Calculated properties

NbBiNaKO₆ (#47) was studied in DFT-PBEsol (remark: doubtful), where its mean density of states in a window of roughly ±0.2 eV centred on E_F equals 0.177 states/eV per atom. Al₂Ga₆NP₇ (#6) was studied in PBE+D3(BJ) (remark: doubtful: it includes the strain energy of another functional's geometry), where its E_f equals -0.4 eV atom⁻¹. Ga3Te2S (P-3m1) (P3m1 order with 17% unlike pairs) was studied in PET-MAD-S 1.6 (machine-learned potential), where its volume per atom equals 23 Å^3/atom. Within optB88-vdW, TiMoTe₄ (#164) (in the HfTiTe₄ lattice) is found to have a mean density of states in a window of roughly ±0.2 eV centred on E_F of 0.611 states/eV per atom. When ZnIn2S4 (Fd-3m) is measured, the volume is 21.21 Å³/atom (diffraction). zinc indium sulfide (#227) was studied in PET-OMAD-S (machine-learned potential), where its volume per atom equals 21 Å^3/atom. sodium lanthanum titanate (#123) (+3.38% shear, axes [110] and [001]) was studied in RPBE, where its calculated minimum direct energy gap equals 2.195 eV. Within PET-OMAD-S (machine-learned potential), SnHfO₄ (#88) is found to have a volume per atom of 11 Å^3/atom. Within MACE-MPA-0 (machine-learned potential), NbTiCN (#160) is found to have a volume per atom of 10 Å^3/atom.